First-principles data

At the DFT-PBE level, K2PbPCl [Cmmm] (remark: doubtful: the k-mesh, or the interpolation on it, may be too coarse) shows a volume of 34.6 Å³/atom.

At the PBE0 level, Ti3SnSi4S16 [I-4m2] shows a theoretical band gap of 2.33 eV.

According to PET-OMat-S (machine-learned potential), PtNiGeSi [P21] has a lowest optical phonon at the zone centre (negative if imaginary) of 56.40 cm⁻¹.

At the HSE06@PBE level, the (11-20) facet of In2GaP3 [P3m1] (8.1 Å thick) shows an electron affinity of 3.74 eV.

At the LDA+U level, MnAsPO6 [P312] shows a theoretical band gap of 2.17 eV.

According to WC, neutral silicon on the germanium site (site 1 of 3) in Ge3Si3N8 [Cc] (28-atom supercell, referenced to the pure elements) (remark: doubtful: it includes the strain energy of another functional's geometry) has a formation energy of -2.38 eV.

According to DFT-PBEsol, Co3NiSi8 [I4/mmm] has a lattice constant a of 5.325 Å and a lattice constant c of 10.63 Å.

At the DFT-PBEsol level, K2MgZnF6 [Fm-3m] shows a mean electronic relative permittivity of 2.240, a long-wavelength refractive index (mean over directions) of 1.497 and a birefringence (extraordinary less ordinary index) of 0.000.

According to DFT-PBE, a neutral vacancy on the gallium sublattice (6-fold site) in Ru3Ga4 [P-1] (35-atom supercell) has a density of states within about 0.4 eV of the Fermi level of 0.729 states/eV per atom.

According to PET-OMat-S (machine-learned potential), In3GaN4 [Cm] has a volume of 15.0 Å³/atom.

In experiments on CuInS2 (chalcopyrite, I-42d), the electron affinity is 4.04 eV. According to DFT-PBEsol, the (110) facet of chalcopyrite CuInS2 [I-42d] (5.8 Å thick) has an electron affinity of 4.34 eV.

At the DFT (LDA) level, the (110) facet of Heusler LiPd2Ga [Fm-3m] (8.4 Å thick) (remark: doubtful: it includes the strain energy of another functional's geometry) shows a surface energy of 1.49 J/m2.

At the r²SCAN+rVV10 level, the (11-20) facet of GaAl2Sb3 [P3m1] (10.9 Å thick) shows an electron affinity of 4.28 eV.

At the DFT (LDA) level, Na2Li2Ta3NbO12 [R3] shows a hole mass (harmonic mean over directions) of 2.362 m_e, a shear modulus (Hill average) of 80.93 GPa, a Young's modulus (Hill average) of 200.7 GPa, an elastic constant C11 of 233.8 GPa, an elastic constant C12 of 56.43 GPa and an elastic constant C13 of 82.60 GPa.

At the PET-OMat-S (machine-learned potential) level, ScHf3N [Cmcm] shows a bulk modulus of 110 GPa.

At the DFT-PBEsol level, Sr2ZrSnO6 [Fm-3m] shows a density of 5.811 g/cm³, a mean distance to the nearest neighbour of 2.212 Å, a lattice constant a of 8.193 Å and a mean distance from Sr to its 12 nearest neighbours of 2.897 Å.

According to DFT-PBE, the (11-20) facet of HfSn [R-3m] (11.2 Å thick) has a density of states within about 0.2 eV of the Fermi level of 0.849 states/eV per atom.

At the DFT (LDA) level, a (111)-oriented slab of Au (t ≈ 12 Å, outermost Au atoms replaced with Cu) shows a mean distance to the nearest neighbour of 2.636 Å, a height between the outermost atoms of 8.644 Å and a distance from a replaced site to the nearest atom of the rest of the film of 2.578 Å.

According to HSE06@PBE, Zn2InAl2GaO8 [Cm] has a theoretical band gap of 3.59 eV.

Measurements on bulk SiC (3C, F-43m) find a smallest direct gap of 6.0 eV (298 K). According to DFT-PBEsol, the (010) facet of SiC [Cm] (4.3 Å thick) (remark: doubtful: the gap is so narrow that the bands may be crossed or inverted) has a theoretical smallest direct gap of 0.360 eV.

As measured, Ti2CGe (P63/mmc) has a = 3.07, c = 12.93 Å (MAX phase). At the DFT-r2SCAN level, Ti2CGe MAX phase [P63/mmc] shows a lattice constant a of 3.087 Å and a lattice constant c of 12.91 Å.

According to PET-OMat-S+D3(BJ) (machine-learned potential), a neutral sulfur self-interstitial in Sb2SSeTe [R3m] (35-atom supercell, referenced to the pure elements) has a formation energy of 0.86 eV.

At the PBE+U level, Cu2In2STe3 [C2] shows a hole mass (harmonic mean over directions) of 0.196 m_e.

At the RPBE level, In substituting for Nb in NbTa3O8 [P4/mmm] (1 in 4) (remark: doubtful: it includes the strain energy of another functional's geometry) shows a substitution energy of -1.28 eV.

At the r²SCAN+D3(BJ) level, a neutral vacancy on the platinum sublattice (next to 1 S, 3 Se and 2 Te) in Pt3TeSSe4 [Cm] (27-atom supercell, referenced to the pure elements) (remark: doubtful: the cell, or its vacuum, may be too small for this result) shows a formation energy of 2.02 eV.

At the PBE+D3 level, an ultrathin sheet of BiSbSe3 [R3m] (1-layer slab) (remark: doubtful) shows an electron affinity of 4.94 eV.

At the DFT-PBE level, a (11-20) film of MgSnAs2 (about 9 Å thick (on the ordered crystal's own axes), with Bi for the outermost As) shows an electron affinity of 4.34 eV.

At the revPBE+D3(BJ) level, GaAl2PAs2 [Imm2] shows a volume of 21.5 Å³/atom.

In the lab, GaSb (F-43m) shows a formation enthalpy of -41.9 kJ/mol. According to SevenNet-0+D3(BJ) (machine-learned potential), zinc-blende GaSb [F-43m] has a formation energy of -0.08 eV/atom.

According to RPBE, the (0001) facet of Mo3InSe3 [P63/m] (11.2 Å thick) (remark: doubtful: it includes the strain energy of another functional's geometry) has a surface energy of 0.75 J/m2.

At the PET-OMat-S (machine-learned potential) level, Ti4AlCN2 [P3m1] shows an elastic constant C44 of 136.4 GPa and a Poisson's ratio (Hill average) of 0.213.

At the PET-OMat-S (machine-learned potential) level, a niobium-on-platinum substitution (next to 6 Te) in PtSeTe [P-3m1] (1 of 8 replaced) shows a substitution energy of 0.50 eV.